First-principles data

r2SCAN run on Pt3Ag [No. 12] finished: unit-cell edge length a = 4.791 Å, cell length b = 2.766 Å, lattice parameter c = 9.584 Å
r2SCAN run on Sr6RhPt [P-31c] finished: unit-cell edge length a = 7.365 Å, lattice parameter c = 14.20 Å
HSE06 run on MnB2TiO6 [No. 148], aluminum atom occupying a boron lattice site, 7.14% Al finished: unit-cell edge length a = 4.721 Å, lattice parameter c = 15.01 Å, average bond length at the dopant site (3 nearest neighbors) = 1.808 Å, relative change in volume per atom = 1.006 %
r2SCAN run on Fe5Pt6Ni [No. 65] finished: unit-cell edge length a = 3.878 Å, cell length b = 11.63 Å, lattice parameter c = 7.359 Å
HSE06 run on Ba3SiI2 [No. 70] finished: unit-cell edge length a = 10.16 Å, cell length b = 14.20 Å, lattice parameter c = 29.77 Å, density = 4.292 g/cm^3, ⟨dNN⟩ = 3.373 Å, smallest interatomic separation = 3.254 Å; vs experiment: a = 10.057, b = 14.064, c = 29.526 Å (single crystal, single-crystal X-ray diffraction, on the paper's own axes)
PBEsol run on PtNiO2 [No. 166] (remark: not the ground state) finished: unit-cell edge length a = 2.847 Å, lattice parameter c = 17.86 Å, density = 11.35 g/cm^3, ⟨dNN⟩ = 1.939 Å, smallest interatomic separation = 1.929 Å
r2SCAN run on Hf2SnGeO8 [Cmm2] finished: unit-cell edge length a = 6.656 Å, cell length b = 6.665 Å, lattice parameter c = 6.282 Å
PBEsol run on Pd2CuAl [No. 139] finished: unit-cell edge length a = 3.997 Å, lattice parameter c = 6.711 Å
r2SCAN run on BaCaBiBr [No. 166] finished: unit-cell edge length a = 5.304 Å, lattice parameter c = 39.27 Å
r2SCAN run on Y3Ni2Zn [No. 123] finished: unit-cell edge length a = 3.432 Å, lattice parameter c = 10.30 Å
r2SCAN run on alpha-MoB2, zirconium atom occupying a molybdenum lattice site, 12.5% Zr finished: unit-cell edge length a = 3.035 Å, lattice parameter c = 3.349 Å, average bond length at the dopant site (12 nearest neighbors) = 2.448 Å, relative change in volume per atom = 1.970 %
PBEsol run on CrIr5 [No. 65], tungsten atom occupying a chromium lattice site, 1 in 6 finished: unit-cell edge length a = 3.801 Å, cell length b = 11.38 Å, lattice parameter c = 3.811 Å, average bond length at the dopant site (12 nearest neighbors) = 2.688 Å, relative change in volume per atom = 0.828 %
r2SCAN run on BeZnSi2P4 [No. 82], antimony atom occupying a zinc lattice site, 1 in 4 finished: unit-cell edge length a = 5.279 Å, lattice parameter c = 10.42 Å, average bond length at the dopant site (4 nearest neighbors) = 2.637 Å, relative change in volume per atom = 2.216 %
PBEsol run on AmSb [No. 166], yttrium atom occupying an americium lattice site, 1 in 14 finished: unit-cell edge length a = 4.371 Å, lattice parameter c = 10.87 Å, average bond length at the dopant site (6 nearest neighbors) = 3.091 Å, relative change in volume per atom = -0.393 %
r2SCAN run on Au4Ag [I4/m], Zn substituting for Ag, 16.7% Zn finished: unit-cell edge length a = 6.467 Å, lattice parameter c = 4.157 Å, average bond length at the dopant site (12 nearest neighbors) = 2.871 Å, relative change in volume per atom = -0.536 %
r2SCAN run on Ga4Al3N5P2 [No. 8], germanium atom occupying a gallium lattice site (site 3 of 4), 1 in 8 finished: unit-cell edge length a = 24.65 Å, cell length b = 3.352 Å, lattice parameter c = 4.580 Å, average bond length at the dopant site (4 nearest neighbors) = 1.924 Å, relative change in volume per atom = 0.154 %